DFT results

Compound; Space group; System; Method; Result; observed
Mn5C2; No. 15; -; DFT-r2SCAN; volume per atom 10 Å³ per atom; volume 9.66 Å³/atom (298 K, diffraction)
Na2Ta2O5F2; No. 109; -; DFT-r2SCAN; volume per atom 13 Å³ per atom; -
CsUO3I; Cmcm; temperature: 300; DFT-r2SCAN; "max. principal κL (300 K, BTE, r2SCAN) 2.12 W/mK; lowest principal lattice thermal conductivity at 300 K from the phonon Boltzmann equation with r2SCAN force constants 0.26 W/mK; ratio of largest to smallest principal lattice thermal conductivity at 300 K from the phonon Boltzmann equation at the r²SCAN level 8.08; average LTC at 300 K excluding isotope scattering, from r2SCAN Boltzmann transport calculations 0.98 W/mK; mean relative phonon linewidth at 300 K (r2SCAN) 4.1 %; wave-like tunneling fraction of the lattice thermal conductivity at 300 K calculated with r2SCAN 12 %"; -
PbCdGeS4; No. 82; -; r2SCAN, of the electrons alone, at long wavelengths; "optical anisotropy Δn 0.015; RI 2.715"; -
KBi; No. 123; -; r2SCAN+rVV10, for the best-conducting or the mean polarisation; Epl of the lowest plasmon mode (best-conducting or average polarization) 3.63 eV; -
MgCdO2; R-3m; -; DFT-r2SCAN; "conduction-band density of states effective mass 0.26 m_0; smallest principal value of the conduction-band effective mass tensor 0.24 m_0; heaviest principal electron mass 0.28 m_0; splitting between the lowest and next conduction bands at the conduction band minimum 4.78 eV; m*_DOS,h 10.63 m_0; lowest hole effective mass in any crystal direction 0.78 m_0"; -
wurtzite magnesium sulfide; No. 186; -; DFT-r2SCAN; "maximum thickness-extensional electromechanical coupling coefficient k_t² 6.7 %; d33,max 12.4 pC/N; maximum e33 over all orientations 0.61 C/m2; maximum piezoelectric voltage constant g33 over all directions 177.6 mV m/N; dh 1.2 pC/N; largest shear piezoelectric strain coefficient in any orientation 15.9 pC/N"; -
K2TaNbN4; No. 82; -; DFT-r2SCAN; "ρ 4.62 g/cm3; decomposition energy (negative if stable) 8 meV/atom; E_coh 5.46 eV per atom"; -
BaZn2F6; No. 162; -; DFT-r2SCAN; volume per atom 15 Å³ per atom; -
YI3; Cmcm; -; r2SCAN+rVV10; "shear modulus of elasticity 10.5 GPa; Young's modulus 26.9 GPa"; -
CsNbB2O6; No. 8; -; DFT-r2SCAN; εs 10; -
SrPdP; No. 187; -; DFT-r2SCAN; volume per atom 22 Å³ per atom; -
NbSb2S2; No. 187; -; vdW-DF-cx; volume per atom 23 Å³ per atom; -
CdCl2; R-3m; -; a fit to the RPA's screening (on r2SCAN's bands); inverse screening length 1.32 Å⁻¹; -
MgBeGeSe4; No. 82; temperature: 300, carriers: holes, doping: 19; DFT-r2SCAN; "POP share of the total hole scattering rate at 300 K (pure crystal) 89 %; valence-band deformation potential 0.8 eV; high-frequency dielectric constant ε∞ used in the AMSET calculation 5.9"; -
LaCu5PO; No. 129; -; r2SCAN+rVV10; "current spin polarization P (majority minus minority) 0.0 %; square root of the Fermi-surface average of v_F² 5.26 10⁵ m/s; minimum plasma frequency over all directions 0.91 eV; ρλ product 22.1 10⁻¹⁶ Ω m²; best-axis resistivity scaling figure of merit ρ0 × λ 15.6 10⁻¹⁶ Ω m²; resistivity–mean free path product along the least favorable axis 137.7 10⁻¹⁶ Ω m²"; -
Pb2GaNbO6; No. 36; spin-restricted; DFT-r2SCAN; theoretical band gap 2.9 eV; -
ordered Na0.5Li1.5Hg; No. 191; -; r2SCAN, from the optical spectrum; free-carrier plasma frequency ωp 5.86 eV; -
Ca2Pt2Cd; No. 71; -; phonons alone in r2SCAN, at 300 K; r2SCAN electron mean free path at 300 K 14.9 nm; -
Sr3W2O9; No. 15; -; DFT-r2SCAN; r2SCAN electronic dielectric constant 4.30; -
RbMgHF2; No. 51; -; r2SCAN+rVV10; volume per atom 13 Å³ per atom; -
Sr2Ca2SbBr5; No. 71; -; r2SCAN+rVV10; theoretical band gap 1.7 eV; -
LuAlCO; No. 186; -; DFT-HSE06; theoretical band gap 2.3 eV; -
Cs2SnS3; No. 63; -; r2SCAN+rVV10, at 0 K, by one route; spontaneous polarisation 0.0 μC/cm2; -
KLaS2; R-3m; -; r2SCAN+rVV10; "lowest optical phonon frequency at Γ 101 cm^-1; frequency of the highest optical mode at the Γ point (LO–TO splitting included) 294 cm^-1; wavenumber of the lowest infrared-active vibration 158 cm^-1; static birefringence Δn(0) 1.02"; -
Li2ZnSb; No. 216; -; r2SCAN+rVV10, from the optical spectrum; free-carrier plasma frequency ωp 5.61 eV; -
TaNBr; No. 59; compare: mixture; RPBE against the same mixture; E_RPBE(compound) − E_RPBE(competing-phase mixture) 56 meV/atom; -
KSrTaO4; No. 129; -; DFT-r2SCAN; εs 34; -
MoIn10S2; No. 156; -; r2SCAN+rVV10; "ρ 6.97 g/cm3; decomposition energy (negative if stable) 25 meV/atom; E_coh 3.18 eV per atom; electronic DOS g(EF) 0.38 per eV per atom"; -
Li2Ti4N5; No. 164; -; DFT-r2SCAN; formation energy per atom -1.6 eV per atom; -
Cu2GeTe2; No. 164; -; DFT-r2SCAN; formation energy per atom 0.0 eV per atom; -
Ba2ZnCl6; I4/mmm; -; r2SCAN+rVV10; formation energy per atom -2.4 eV per atom; -